Computed values

orthorhombic Hf₃Ni₃AlGeAs (C222₁, no. 20) was studied in r2SCAN, where its volume per atom equals 16.6 A^3/atom.

tetragonal Zn₂Pt₂SnO₈ (P4₃2₁2, no. 96) was studied in r2SCAN, where its volume per atom equals 12.0 A^3/atom.

In experiments on LaN (Fm-3m), the volume is 18.30 Å³/atom (diffraction). Within r2SCAN, rock-salt LaN (Fm-3m) is found to have a volume per atom of 18.7 A^3/atom.

Within r2SCAN+U, trigonal Nb₂V₄O₉ (P3c1, no. 158) is found to have a volume per atom of 11.0 A^3/atom.